Calculated properties

Q: What does HSE06, as a correction to r²SCAN+rVV10 give for the (10-11) surface of GaSiO3 in P-31m (remark: about 0.7 eV less on a face of like energy)?
A: The E_vac − E_VBM (HSE06) is 7.59 eV and the EA (HSE06, most stable surface) is 2.07 eV.

Q: What does HSE06, as a correction to r²SCAN+rVV10 give for PdK2Te2 (011) in Immm?
A: The E_vac − E_VBM (HSE06) is 3.67 eV and the EA (HSE06, most stable surface) is 2.76 eV.

In the lab, ZrSe2 (P-3m1) shows an ionisation energy of 6.12 eV (single crystal, (001) face, photoemission) and an electron affinity of 5.02 eV ((001) face, photoemission threshold minus known band gap).
Q: What does HSE06, as a correction to r²SCAN+rVV10 give for CdI2-type ZrSe2 (0001)?
A: The E_vac − E_VBM (HSE06) is 6.16 eV and the HSE06 electron affinity is 5.11 eV.

Q: What does HSE06, as a correction to r²SCAN+rVV10 give for the (111) surface of AlAsO3 in Pnma (remark: from the mean of two faces 0.8 eV apart)?
A: The E_vac − E_VBM (HSE06) is 6.26 eV and the EA (HSE06, most stable surface) is 1.37 eV.

Q: What does HSE06, as a correction to r²SCAN+rVV10 give for Zr3Ba4O10 (001) in I4/mmm?
A: The E_vac − E_VBM (HSE06) is 4.75 eV and the HSE06 electron affinity is 0.04 eV.

Q: What does HSE06, as a correction to r²SCAN+rVV10 give for BiCsF6 (100) in Fm-3m?
A: The E_vac − E_VBM (HSE06) is 11.12 eV and the EA (HSE06, most stable surface) is 5.45 eV.

Q: What does HSE06, as a correction to r²SCAN+rVV10 give for HgCu2SiTeS3 (110) in Cm (remark: from the mean of two faces 0.5 eV apart; a learned potential puts a cut that couldn't be used 0.06 J/m² lower)?
A: The E_vac − E_VBM (HSE06) is 5.27 eV and the EA (HSE06, most stable surface) is 4.03 eV.

Q: What does HSE06, as a correction to r²SCAN+rVV10 give for the (11-2) surface of Ag2CdGeSe3S in Cm?
A: The E_vac − E_VBM (HSE06) is 5.83 eV and the HSE06 electron affinity is 4.71 eV.

Q: What does HSE06, as a correction to r²SCAN+rVV10 give for CdMgLi2P2 (100) in P-4m2 (remark: about 0.5 eV more on a face of like energy)?
A: The E_vac − E_VBM (HSE06) is 4.55 eV and the HSE06 electron affinity is 2.56 eV.

Q: What does HSE06, as a correction to r²SCAN+rVV10 give for the (0001) surface of ScHBr2 in P63/mmc?
A: The E_vac − E_VBM (HSE06) is 6.62 eV and the HSE06 electron affinity is 3.10 eV.

Q: What does HSE06, as a correction to r²SCAN+rVV10 give for the (110) surface of CdSiAsP in I212121?
A: The E_vac − E_VBM (HSE06) is 5.55 eV and the HSE06 electron affinity is 3.72 eV.

Task: estimate the HSE06, as a correction to r²SCAN+rVV10 result for Sc3LaTe6 (30-1) in P2_1/m.
Answer: E_vac − E_VBM (HSE06) 5.37 eV and EA (HSE06, most stable surface) 4.89 eV